First-principles data

PBEsol predicts that alpha-GeTe (R3m) has a cell parameter a of 4.158 Å and a lattice parameter c of 10.51 Å. When GeTe (R3m) is measured, a = 4.163 Å (powder X-ray diffraction).
PBE+D3(BJ) gives a tantalum atom occupying a zirconium lattice site in trigonal ZrTe2 (P-3m1) (under +1.5% of biaxial strain in the (0001) plane, 11.1% Ta) a cell parameter a of 3.934 Å, a lattice parameter c of 6.451 Å, an average distance from the impurity site to the 6 nearest atoms of 2.825 Å and a change in cell volume per atom of -0.249 %.
PBE predicts that trigonal GaAlN2 (P3m1) has a cell parameter a of 3.172 Å, a lattice parameter c of 5.143 Å, a calculated density of 4.623 g/cm³, an average nearest-neighbor distance ⟨d_NN⟩ of 1.922 Å and a minimum atomic pair distance r_min of 1.908 Å.
PBE gives trigonal NbSi5C6 (P3m1) a cell parameter a of 3.134 Å and a lattice parameter c of 15.74 Å.